Computed values

Calculations on TiNb$_2$C$_2$ (Immm) with optB86b-vdW yield an average volume per atom of 13 Å³/atom.

Calculations on RbTaF$_6$ (rubidium hexafluorotantalate) (Fm$\bar{3}$m) (uniaxial strain ∥ [001]: +2%) with r²SCAN+D3(BJ)-ATM yield an average volume per atom of 26 Å³/atom.

With DFT-r2SCAN, we obtain for Y$_4$Te$_3$SeF$_4$ (Cm) an average volume per atom of 24 Å³/atom.

With DFT-HSE06, we obtain for CsLiH$_2$ (R3m) an average volume per atom of 19 Å³/atom.

Calculations on HgBe$_4$SSe$_4$ (R3m) with DFT-HSE06 yield an average volume per atom of 19 Å³/atom.

Calculations on alpha-titanium (P6$_3$/mmc) with BEEF-vdW yield an average volume per atom of 17 Å³/atom. Experiment gives it a volume of 17.66 Å³/atom (diffraction).

Calculations on Y$_3$IrAg$_2$ (P$\bar{3}$m1) with BEEF-vdW yield an average volume per atom of 23 Å³/atom.

With DFT-PBEsol, we obtain for Nb$_4$CN (C2/m) an average volume per atom of 14 Å³/atom.